With SevenNet-l3i5 (machine-learned potential), we obtain for Ta₃W₂Co (P4/mmm, no. 123) a Hill shear modulus of 53.00 GPa, an isotropic Young's modulus in the Voigt–Reuss–Hill (VRH) scheme of 148.4 GPa, an elastic stiffness c11 of 299.4 GPa, an elastic stiffness c12 of 222.0 GPa, an elastic stiffness c13 of 219.3 GPa and an elastic stiffness c33 of 304.7 GPa.
In the lab, unstrained TeO2 (P41212) shows a volume of 14.70 Å³/atom (diffraction). With r2SCAN+rVV10, we obtain for TeO₂ (tellurium dioxide) (Fdd2, no. 43) (+2% biaxial strain in the (001) plane) an average volume per atom of 15.6 Å3/atom.
With HSE06, we obtain for AlB₅P₅As (Pm, no. 6) (+2% uniaxial strain along [010]) a theoretical direct gap Eg,dir of 0.922 eV.
With PBEsol, we obtain for Sc₅FeSe₆ (P-31m, no. 162) (on the lattice of Sc5FeTe6) (remark: without LO-TO splitting) a top zone-centre optical mode of 193 cm-1.
Calculations on CsRbHCl (R3m, no. 160) (+1.6% biaxial strain in the (0001) plane) with LC-ωPBE yield an average volume per atom of 35.7 Å3/atom.
With r2SCAN, we obtain for CsGaSe2 (C2/c) a static εr of 8.2.
Calculations on CsTlBr₂ (R-3m, no. 166) with r2SCAN+rVV10+SOC yield a me* of 0.49 mₑ.
With MACE-MPA-0 (machine-learned potential), we obtain for Cs3PS3 (R3m) (+1.5% uniaxial strain along [1-100]) a total energy per atom referenced to zero strain of 0.117 meV/atom and a uniaxial stress (tension positive) of 0.000 GPa.
With r2SCAN, we obtain for Sr₃VPO₈ (R3m, no. 160) a formation energy of -3.14 eV atom⁻¹.
Calculations on TiNb2CN2 (Amm2) with PBEsol yield a formation energy of -1.00 eV atom⁻¹.
With PBEsol, we obtain for Rb₂HI (P4/mmm, no. 123) an average volume per atom of 42.2 Å3/atom.
With HSE06+D3(BJ), we obtain for Ga7AlS8 (P3m1) (+0.5% uniaxial strain along [11-20]) a theoretical band gap of 1.96 eV.
Calculations on ordered Mg₀.₇₅Cd₀.₂₅O (R-3m, no. 166) with HSE06+BSE yield an Eb^exc of the direct-exciton ground state of 0.670 eV and a n(589 nm) with excitonic effects of 1.942.
With PBEsol, we obtain for CoNiAl₂ (Cm, no. 8) a formation energy of -0.52 eV atom⁻¹.
Calculations on Mg₂AgInSe₄ (I-42m, no. 121) with r2SCAN yield a formation energy of -1.00 eV atom⁻¹.
Calculations on BiSb₃STe₅ (Pm, no. 6) with r2SCAN+D3(BJ) yield an average volume per atom of 32.1 Å3/atom.
Calculations on ordered Cs₀.₂Rb₀.₈I₀.₈Cl₀.₂ (Immm, no. 71) with r2SCAN+D3(BJ)-ATM yield a me* of 0.37 mₑ.
Calculations on WZrTa2Ge2 (I4mm) with PBEsol (remark: without LO-TO splitting) yield a top zone-centre optical mode of 281 cm-1.
With r2SCAN, we obtain for K₂SnH₆ (Fm-3m, no. 225) a lattice parameter along the a axis of 8.217 Å, a density ρ of 2.430 g cm⁻³ and a mean distance to the closest neighbouring atom of 2.101 Å.
Calculations on TlMgBiBr6 (P312) with WC yield a harmonic average of the effective mass of holes over crystal directions of 2.442 mₑ.
Calculations on La₂PdCuGe₂ (P-6m2, no. 187) (+2.4% uniaxial strain along [1-100]) with r2SCAN yield an average volume per atom of 22.9 Å3/atom.
Calculations on LaCu₃Al₂ (P6/mmm, no. 191) with LDA yield a formation energy of -0.31 eV atom⁻¹.
When unstrained AlN (P63mc) is measured, the band gap is 5.9 eV. Calculations on 2H-aluminum nitride (+2% uniaxial strain along [0001]) with DD-r2SCANH yield a theoretical band gap of 6.52 eV.
Calculations on BCl₃ (trichloroborane) (P6₃/m, no. 176) (at 4 GPa) with vdW-DF3-opt2 yield a theoretical direct gap Eg,dir of 4.207 eV.
With r2SCAN, we obtain for Cr₂Co (Fd-3m, no. 227) (-1% biaxial strain in the (111) plane) (remark: doubtful: the average over energy may be far from the value at the Fermi level itself, and can even change the other way) a density of states N(E) averaged over approximately EF ± 0.2 eV of 0.919 states/eV per atom.
Calculations on MgScNO (P4/mmm, no. 123) (at 10 GPa) with PBEsol yield an average volume per atom of 10.0 Å3/atom.
Calculations on PbTe₂ (I4/mcm, no. 140) (+6.75% shear strain between [110] and [001]) with GFN1-xTB (tight binding) yield a total energy per atom referenced to zero strain of 22.73 meV/atom and a σ_shear of 3.896 GPa.
Calculations on KRuO3 (P4/mmm) with HSE06 yield a theoretical band gap of 0.00 eV.
Calculations on MgScCu₂ (P6₃/mmc, no. 194) with PBEsol yield a compression modulus of 87 GPa.
Calculations on ordered CsAgSe₀.₅Te₀.₅ (P-6m2, no. 187) with HSE06 yield a formation energy of -0.78 eV atom⁻¹.
Calculations on Ti₂SiC (P4/mmm, no. 123) with r2SCAN yield a density of states N(E) averaged over approximately EF ± 0.2 eV of 0.158 states/eV per atom and an average Fermi velocity of 4.040 10⁵ m/s.
When CdTe (F-43m) is measured, the highest zone-centre phonon is 141 cm⁻¹ (Raman scattering). With HSE06, we obtain for wurtzite cadmium telluride (remark: without LO-TO splitting) a top zone-centre optical mode of 141 cm-1.